compound  space group  case  method  calculated bandgap energy [eV]  expt.
Janus SnSSe  P3m1  -  DFT-HSE06  1.45  SnSSe (alloy, P-3m1): band gap 1.59 eV (nanostructure, diffuse reflectance)
B3 zinc oxide  -  -  HSE06@PBE  2.44  band gap 3.27 eV (zinc blende)
YScGa2N4  P4mm  on the lattice of YScIn2N4  SCAN  0.43  -
periclase (magnesium oxide)  -  under 3 GPa pressure  GW (G0W0 from PBE)  7.38  MgO (Fm-3m) at ambient pressure: band gap 7.8 eV
antifluorite sodium selenide  -  -  PBE0@PBE  3.65  -
Ag (silver)  Fm3̄m, No. 225  sheared by +3% between the [001] and [110] axes  DFT-PBE  0.00  unstrained Ag (Fm-3m): band gap 0 eV (a metal, no gap)
CsInSe2  I4/mcm  on the lattice of TlInSe2  DFT-HSE06  2.37  unstrained CsInSe2 (phase not stated): band gap 2.81 eV
rock-salt lithium chloride  Fm3̄m, No. 225  -  HSE03  7.69  band gap 9.4 eV (NaCl structure)
WSTe  F-43m  on the lattice of ReSTe  DFT-HSE06  0.00  -
TiWGe  R3m, No. 160  -  PW91  0.00  -
zinc-blende boron phosphide  -  +2.4% (001) biaxial strain, out-of-plane dimension fixed  DFT-PBEsol  0.83  unstrained BP (zinc blende, F-43m): band gap 2.0 eV
AlBN₂  Pmc2₁, No. 26  -  rev-vdW-DF2  4.07  -
GaBPSb  P3m1, No. 156  -  AM05  0.63  -
Ca2NCl  R-3m  on the lattice of Sr2NCl  vdW-DF2  1.86  -
2H-SiC  P63mc  -  GW (G0W0 from PBEsol)  3.14  band gap 3.33 eV (optical)
CuAu-ordered GaAlAs2  P-4m2  -  HSE06@PBE  1.77  -